Simulation summary

formula, space group, system, method, remark, result, experiment
zircon (ZrSiO4), -, -, DFT-r2SCAN, -, ρ 4.63 g/cm3; energy relative to the most stable decomposition products -41 meV/atom, "density = 4.7 g/cm³ (zircon, 298 K)"
alpha-Dy2S3, -, -, DFT-r2SCAN, -, V/N 21.4 Å^3/atom, volume = 21.38 Å³/atom (diffraction)
Ca1 O9 P3 Tl1, "P-6c2, hexagonal", -, DFT-r2SCAN, -, heat of formation -2.46 eV atom⁻¹, -
Al1 F7 Pb1, "Imma, orthorhombic", -, DFT-r2SCAN, -, ρ 4.47 g/cm3; energy relative to the most stable decomposition products 41 meV/atom; cohesive energy 4.22 eV atom⁻¹, -
S1 Zn1, "P4/nmm, tetragonal", (001) slab, band alignment in G0W0 (on r2SCAN's bands), -, "IP (G0W0) 7.31 eV; E_vac − E_CBM (G0W0, most stable face) 3.90 eV", "S1 Zn1 (cubic, F-43m): electron affinity = 3.9 eV (298 K); S1 Zn1 (phase not stated): ionisation energy = 7.5 eV"
Al1 Nb1 Ni2, "Fm-3m, cubic", He in an interstitial position, DFT-r2SCAN, -, E_b of one added He atom -4.43 eV; relaxation volume Ω_rel of an interstitial helium atom 8.6 Å3; change in total magnetization of the cell upon insertion of one He atom 0.00 Bohr magnetons, -
Cd3 Cl2 Te2, "I2_13, cubic", -, DFT-HSE06, -, computed direct band gap 2.63 eV, -
Au1 Ca1 Y1, "F-43m, cubic", -, DFT-r2SCAN, -, magnetization M 0.00 μB per atom, -
"GaN: the GaN(10−10) surface with 1 Ga and 4 H added, structure c60c56", -, -, our DFT code (PBEsol), -, energy change from the start -2.42 eV, -
β-Li3PO4, -, -, DFT-r2SCAN, -, heat of formation -2.59 eV atom⁻¹, "formation enthalpy = -2096 kJ/mol (powder, 298.15 K, evaluated thermochemical data)"
BeSO4, I-4, -, DFT-HSE06, -, computed band gap E_g 9.14 eV, -
WS2Cl2, C2/m, -, r2SCAN+rVV10, -, heat of formation -0.67 eV atom⁻¹, -
Ba3 C1 O5, "Pnma, orthorhombic", -, DFT-r2SCAN, -, ion-clamped dielectric constant (r²SCAN) 3.60, -
Nb-doped MoSe2 (10^20.7 cm⁻³) grown at 900 °C with an anion share of 0.65, -, -, VASP (PBEsol), "in holes, at the solubility limit", common logarithm of the doping limit per cubic centimetre 21.04, -
Au1 N2 Zr3, "Cmcm, orthorhombic", (001) slab, DFT-r2SCAN, -, surface energy per unit area 1.69 J/m², -
Au1 Pt1 Rh8, "P4/mmm, tetragonal", (001) slab, "learned potential, on a structure that it relaxed and DFT didn't", -, "ΔE_N* (MLFF energy and relaxation, not DFT-relaxed) -0.36 eV; ΔE_O* (MLFF energy and relaxation, not DFT-relaxed) 0.48 eV; ΔΔE_ads(N − O) with both relaxation and energies from a machine-learning interatomic potential and no DFT relaxation -0.84 eV", -